Crystal, Space group, Case, lab value, Theory, Formation energy per atom [eV atom⁻¹]
chalcopyrite MgSnAs2, I-42d, -, -, r2SCAN, -0.41
RbFeP2O7, P21/c, -, -, r2SCAN+U, -2.41
Ca3MgTe4, Cmmm, -, -, r2SCAN, -1.67
GeTe2, Ibam, -, -, rev-vdW-DF2, 0.06
Mn3Fe4, I4/mmm, -, -, r2SCAN, 0.06
ordered Ge0.3125Si0.6875, P1, -, -, r2SCAN, 0.01
pyrochlore Y2Ti2O7, Fd-3m, -, "formation enthalpy = -3.65 eV/atom (powder, 298.15 K, oxide melt solution calorimetry)", HSE06, -3.50
Cu4Mo5O17, P-1, -, -, r2SCAN, -1.72
SrMgH4, Cmc21, -, -, r2SCAN, -0.49
TiS, P63/mmc, -, "formation enthalpy = -271.96 kJ/mol (NiAs type, 298 K)", r2SCAN, -1.59
ordered CdTe0.5Se0.5, P-4m2, -, -, HSEsol, -0.62
CdGa4Sb4Se, Pmn21, -, -, r2SCAN+rVV10, -0.30
CdSb2O6, P-31m, -, -, r2SCAN, -1.54
RhPdSb, P21/m, no spin, -, r2SCAN, -0.46
Ac2Co2O3Se2, I4/mmm, -, -, r2SCAN, -2.17
Te, P3121, -, "Te (amorphous): formation enthalpy = 2.7 kcal/mol (298 K, amorphous precipitate)", r2SCAN, 0.00
Sr3Zn2P4, C2/m, -, -, LAK, -0.99
Th2C2Te, C2/c, -, -, r2SCAN, -0.92
AcB6, Pm-3m, -, -, r2SCAN, -0.61
Ti5Mn7, P-3m1, -, -, r2SCAN, -0.10
NbO, Pm-3m, -, formation enthalpy = -406 kJ/mol (298 K), r2SCAN, -2.22
Sr2Cu2CoO2S2, I4/mmm, -, -, r2SCAN, -1.56
CaMgF4, C2/c, -, -, r2SCAN, -4.00
CuFe2GaTe4, I-42m, -, -, HSE06, -0.40
Li4WO5, I4, -, -, r2SCAN, -2.37
NaC3H10P2O7N·H2O, P-1, -, -, r2SCAN+rVV10, -1.09
ThCr2Si2-type SrCo2Si2, -, -, -, PBEsol, -0.58
NaFeF4, P21/c, -, -, r2SCAN+U, -2.79
Sc2SnSb, Cmcm, -, -, r2SCAN, -0.89
Au2Bi, Fd-3m, -, -, r2SCAN, 0.02
AlGeSe3, P-31m, -, -, rev-vdW-DF2, -0.54
beta-FeMoO4, C2/m, -, "formation enthalpy = -1060 kJ/mol (298 K, Kubaschewski's thermochemical tables)", r2SCAN+U+rVV10, -1.82